compound & space group & system & lab value & method & remark & result \\
\hline
(010) germanium oxide surface & Pna21, orthorhombic & slab thickness = 7.2 Å & - & HSEsol & - & electron affinity 5.11 eV \\
(110) Mn3Co surface & P4/mmm, tetragonal & slab thickness = 7.9 Å & - & DFT-PBEsol & doubtful & net magnetic moment 1.27 μB/atom \\
CaAl2O4 & P21/m & V substituting for Ca, 1 in 4 & - & DFT-PBEsol & - & substitution energy 4.71 eV \\
(11-20) CsPo surface & P63/mmc, hexagonal & slab thickness = 9.3 Å & - & r²SCAN+rVV10 & doubtful & work function 3.21 eV \\
orthorhombic antiperovskite Sr3SiO & - & Ge_Si, 1 out of 8 & Sr3SiO (Pnma): optical gap = 0.84 eV (from a Tauc plot for a direct gap, at room temperature, by diffuse reflectance, on a pressed powder) & CAM-B3LYP & - & calculated widest gap near the Fermi level 3.558 eV; calculated gap between filled and empty levels 3.558 eV \\
LaGa2Si2 & P-3m1, trigonal & As_Si, 1 out of 18 & - & DFT-r2SCAN & - & substitution energy -0.81 eV \\
In3BiTe4 & Pmmn, orthorhombic & Pb_In (site 2 of 2), 1 out of 12 & - & rMS-RPBEl & doubtful: it includes the strain energy of another functional's geometry & substitution energy -0.12 eV \\
Fe6Co2N & - & (101) slab, slab thickness of about 8 Å, indexed in the ordered cell, Co atoms nearest the surface replaced with Mn & - & DFT-HSE06 & - & calculated band gap 0.00 eV \\
Ag5Se4 & I4/m & (001) surface, 8.6 Å film & - & DFT-r2SCAN & doubtful: it includes the strain energy of another functional's geometry & surface energy 0.17 J/m2 \\
(010) V9Ir surface & C2/m, monoclinic & slab thickness = 8.4 Å & - & r²SCAN+rVV10 & - & density of states within about 0.2 eV of the Fermi level 1.153 states/eV per atom \\
Zn2SnSiO6 & C2, monoclinic & Bi_Sn, 1 out of 4 & - & mBJ & - & calculated widest gap near the Fermi level 2.329 eV; calculated gap between filled and empty levels 1.103 eV \\
ZrTiNbSb & I4/mmm, tetragonal & - & - & DFT-r2SCAN & - & formation energy -0.40 eV/atom \\
Cs2MgCl4 & I4/mmm & - & - & DFT-HSE06 & - & shear modulus (Hill average) 8.99 GPa; Young's modulus (Hill average) 23.21 GPa; elastic constant C11 34.90 GPa; elastic constant C12 11.25 GPa; elastic constant C13 10.36 GPa; elastic constant C33 32.74 GPa \\
Ni9Hf7Ti2 & Cm, monoclinic & - & - & OFR2 & - & density of states within about 0.4 eV of the Fermi level 0.959 states/eV per atom \\
Ba4La4SbAs3 & Amm2, orthorhombic & - & - & DFT-PBEsol & doubtful: it relaxed to a cell whose proportions differ from the given one's by over 8% & longitudinal speed of sound in a polycrystal 3.118 km/s; transverse speed of sound in a polycrystal 1.640 km/s; elastic Debye temperature 170.2 K \\
AgCuS6 & C2/m, monoclinic & atomically thin sheet, 2-layer-thick film & - & HSE06+D3(BJ) & - & work function 5.40 eV \\
Ge2SnF8 & C2/m & S substituting for F (site 3 of 3), 1 in 24 & - & SevenNet-0 (machine-learned potential) & doubtful: it includes the strain energy of another functional's geometry & substitution energy 3.82 eV \\
Fe4CoNi3 & I4/mmm, tetragonal & Ag_Ni (next to 2 Co, 8 Fe and 2 Ni), 1 out of 12 & - & DFT-PBEsol & - & density of states within about 0.4 eV of the Fermi level 0.996 states/eV per atom; spin polarisation near the Fermi level -23.93 %; net spin moment of the cell 53.33 μB; largest spin moment on one atom 2.606 μB \\
SrCaRu2O6 & Amm2, orthorhombic & P_O (site 2 of 4), 1 out of 18 & - & DFT-r2SCAN & - & lattice constant a 7.540 Å; lattice constant b 3.199 Å; lattice constant c 10.05 Å; mean distance from the doped site to its 2 nearest neighbours 2.021 Å; change in volume per atom 4.910 % \\
(110) NiAl5 surface & P4/mmm, tetragonal & slab thickness = 7.9 Å & - & DFT-r2SCAN & - & mean distance to the nearest neighbour 2.614 Å; distance between the film's outermost nuclei 6.147 Å; shortest distance between two atoms 2.365 Å \\
SrMgO2 & P3121, trigonal & - & - & DFT-PBEsol & - & mean electron effective mass 0.38 m_e \\
(100) ScBiS3 surface & P21/m, monoclinic & slab thickness = 18.3 Å & - & r²SCAN+SOC & doubtful: it includes the strain energy of another functional's geometry & surface energy 0.59 J/m2 \\
TiIr4Al5 & P4/mmm, tetragonal & - & - & r²SCAN-L & - & calculated band gap 0.00 eV \\
BaPtSi3 & I4mm, tetragonal & Pd_Pt, 1 out of 5 & - & DFT-r2SCAN & - & substitution energy 0.72 eV \\